orthorhombic MgCdSSe in No. 25 by PET-OMat-S (machine-learned potential) => bulk modulus K 49 GPa
In in I4/mmm by PBE+D3(BJ) => density of states within about 0.2 eV of the Fermi energy 0.452 states/eV per atom, ⟨vF⟩ 14.91 10⁵ m/s, G_VRH 4.46 GPa, E_Hill 12.91 GPa, elastic stiffness constant C11 50.75 GPa, elastic stiffness constant C12 34.98 GPa; vs experiment: shear modulus 3.7 GPa, Young's modulus 10.6 GPa (tetragonal (tI2), 298 K), C11 44.5 GPa (single crystal, 293 K), C12 40.06 GPa (bct, single crystal, 300 K)
hexagonal TlSe in No. 194, starting from the NiAs-type structure by r2SCAN => mean atomic volume 27.5 Å³ per atom; vs experiment: TlSe (I4/mcm): volume 28.02 Å³/atom (diffraction)
SiP, two-dimensional structure, with the lattice vectors of GeP by PBEsol => average nearest-neighbour interatomic distance 2.291 Å, geometric thickness (center to center of the outermost atoms) 4.590 Å, mean Si-site bond distance (CN = 4) 2.315 Å